Simulation summary

At the PBE level, ordered Sc0.25In0.5Ga0.25N (space group Cmmm, orthorhombic) (+0.75% uniaxial strain along [001]) shows a length of lattice vector a of 6.432 Å, a unit-cell edge length b of 12.88 Å, a c lattice constant of 4.630 Å, a calculated density of 6.935 g/cm3, an average nearest-neighbor distance ⟨dNN⟩ of 2.227 Å and a smallest first-neighbour distance of nitrogen of 2.144 Å.

At the r2SCAN level, Fe7Co4Ni3 (space group P4/mmm, tetragonal) (remark: doubtful: it includes the strain energy of another functional's geometry) shows an E_form of -0.1 eV/atom.

At the r2SCAN level, ordered In0.5Ga0.5Sb0.25As0.75 (space group R3m, rhombohedral) shows a calculated density of 5.463 g/cm3, an average nearest-neighbor distance ⟨dNN⟩ of 2.547 Å, a length of lattice vector a of 4.241 Å, a c lattice constant of 41.90 Å and a ⟨dNN⟩ (Sb site, 4-fold coordination) of 2.751 Å.

According to PBE, ordered AlP0.5As0.5 (space group R3m, rhombohedral) (+1.5% uniaxial strain along [0001]) has a volume of 22 Å3/atom.

At the PBE level, NaNbO3 (space group R3m, rhombohedral) (+1.5% biaxial strain in the (0001) plane, other dimensions held) shows an energy difference ΔE with respect to the unstrained lattice of 5.275 meV per atom and a mean biaxial stress (tension positive) of 4.232 GPa.

According to WC, InVO3 (space group R3c, rhombohedral) (-3.6% uniaxial strain along [0001]) has a D(E) averaged from about 0.2 eV below to about 0.2 eV above EF of 0.579 states/eV per atom, a spin polarization around the Fermi energy of 94.08 % and a highest spin magnetic moment among all atomic sites of 1.574 Bohr magnetons.

According to PET-OMAD-S (machine-learned potential), ordered Ge0.5Sn2.5N4 (space group F-43m, cubic) has an E_form of 0.1 eV/atom.

At the PBE+D3(BJ) level, Sn4S5Se3 (space group Cm) (Cm order with 50% unlike pairs) shows a calculated density of 5.064 g/cm3, an average nearest-neighbor distance ⟨dNN⟩ of 2.621 Å, a length of lattice vector a of 24.56 Å, a unit-cell edge length b of 3.734 Å, a c lattice constant of 6.451 Å and a conventional unit cell angle β of 104.8 degrees.

According to PBE, ordered Hf0.5Ti0.5FeH (space group Amm2, orthorhombic) has a length of lattice vector a of 4.194 Å, a unit-cell edge length b of 2.987 Å, a c lattice constant of 9.952 Å, a calculated density of 9.059 g/cm3, an average nearest-neighbor distance ⟨dNN⟩ of 1.870 Å and a smallest first-neighbour distance of hafnium of 2.119 Å.

At the HSE06@PBE level, Al4PAs2Sb (space group Pm) (-1.5% biaxial strain in the (010) plane) shows a theoretical direct band gap of 1.493 eV.

At the rSCAN level, ordered Al2BiAs0.5Sb0.5 (space group P-42m, tetragonal) shows a harmonic mean of the directional hole effective masses of 0.113 m_e.

At the r2SCAN level, ordered Ge0.25Si0.75O2 (space group P-4, tetragonal) (+1% biaxial strain in the (001) plane) shows a theoretical direct band gap of 5.895 eV.

According to PBEsol, ZnMnTe2 (space group Pmmm) (+0.75% biaxial strain in the (010) plane) has a volume of 23 Å3/atom.

According to PBE0, cubic Mg2Sn has a theoretical direct band gap of 2.680 eV. As measured, it has a smallest direct gap of 1.2 eV.

According to revPBE, CaLaNi2S6 (space group Fm-3m) has a D(E) averaged from about 0.2 eV below to about 0.2 eV above EF of 0.624 states/eV per atom.

At the PBEsol level, pyrochlore Y2Hf2O7 (space group Fd-3m, cubic) (at 4 GPa) (remark: without LO-TO splitting) shows a maximum zone-center phonon frequency (no LO-TO splitting) of 815 cm-1.

According to PBEsol, BeFeCo2 (space group P4/mmm, tetragonal) has an E_form of -0.1 eV/atom.

At the revTPSS level, TaSbS5 (space group I4mm) shows a theoretical band gap of 0.0 eV.

At the HSE06 level, Fe3TlTe3 (space group P6_3/m, hexagonal) (+1% uniaxial strain along [0001]) shows a highest spin magnetic moment among all atomic sites of 2.772 Bohr magnetons.

At the PET-OMAD-S (machine-learned potential) level, Sn3Sb2Te6 (space group C2/m, monoclinic) (+0.5% biaxial strain in the (010) plane) shows a volume of 32 Å3/atom.

According to PBEsol, Ga3P2As (space group P3m1, trigonal) (-0.8% biaxial strain in the (0001) plane) has a theoretical direct band gap of 1.244 eV.

According to revPBE, thortveitite-type In2Ge2O7 (space group C2/m, monoclinic) (at 3 GPa) has a volume of 14 Å3/atom. As measured, In2Ge2O7 (C2/m) at ambient pressure has a volume of 12.54 Å³/atom (diffraction).

At the GW (G0W0@PBE) level, ordered Sn0.5Ge0.5O2 (space group Cmmm, orthorhombic) shows a theoretical direct band gap of 2.570 eV.

According to PBEsol, KLuS2 (space group R-3m) (+3% biaxial strain in the (10-10) plane) has a theoretical direct band gap of 2.943 eV.